First-principles data

PET-MAD-S 1.6 (machine-learned potential) predicts that Sn5GeSe6 (C2/m) (remark: without LO-TO splitting) has a highest optical phonon frequency at Γ of 145 cm-1.

HSE12 predicts that SrPd2SiAs (I4mm) (using the SrPd2SiP cell parameters) (remark: without LO-TO splitting) has a highest optical phonon frequency at Γ of 363 cm-1.

Experiment gives RbAuC2 (P4/mmm) a highest zone-centre phonon of 1991 cm⁻¹ (powder, Raman). PBEsol predicts that RbAuC2 (P4/mmm) (remark: without LO-TO splitting) has a highest optical phonon frequency at Γ of 1983 cm-1.

PBEsol gives SnZrSi2O7 (C2) (remark: without LO-TO splitting) a highest optical phonon frequency at Γ of 996 cm-1.

HISS gives K2GaH5 (P4/mmm) (remark: without LO-TO splitting) a highest optical phonon frequency at Γ of 1534 cm-1.

PET-OMat-S (machine-learned potential) gives Ti2WCu (Fm-3m) (remark: without LO-TO splitting) a highest optical phonon frequency at Γ of 240 cm-1.

PBEsol gives BaHBrCl (Pm) (under an applied pressure of 2 GPa) (remark: without LO-TO splitting) a highest optical phonon frequency at Γ of 4124 cm-1.

r2SCAN predicts that NbOsP (F-43m) (remark: without LO-TO splitting) has a highest optical phonon frequency at Γ of 259 cm-1.

PBEsol predicts that BaGa3Al (I4mm) (remark: without LO-TO splitting) has a highest optical phonon frequency at Γ of 283 cm-1.

PBEsol predicts that SnSi3Ge4 (P3m1) (remark: without LO-TO splitting) has a highest optical phonon frequency at Γ of 447 cm-1.

Measurements on unstrained CaO (Fm-3m) find a highest zone-centre phonon of 311 cm⁻¹. r2SCAN gives rock-salt CaO (biaxial ε∥ = -3%, (111) plane) (remark: without LO-TO splitting) a highest optical phonon frequency at Γ of 326 cm-1.

HSEsol predicts that FePt2Ni (P4/mmm) (-2.25% uniaxial strain along [001], other dimensions held) (remark: without LO-TO splitting) has a highest optical phonon frequency at Γ of 262 cm-1.

HSE06 predicts that TaCr2N (Cmmm) (remark: without LO-TO splitting) has a highest optical phonon frequency at Γ of 634 cm-1.

HSE06 predicts that SiSn (P63mc) (+2% biaxial strain in the (0001) plane, other dimensions held) (remark: without LO-TO splitting) has a highest optical phonon frequency at Γ of 350 cm-1.

PET-OMat-S (machine-learned potential) predicts that TaV2CN2 (Cm) (remark: without LO-TO splitting) has a highest optical phonon frequency at Γ of 719 cm-1.

r2SCAN predicts that HfNb5Pd2 (Immm) (-1% biaxial strain in the (100) plane) (remark: without LO-TO splitting) has a highest optical phonon frequency at Γ of 230 cm-1.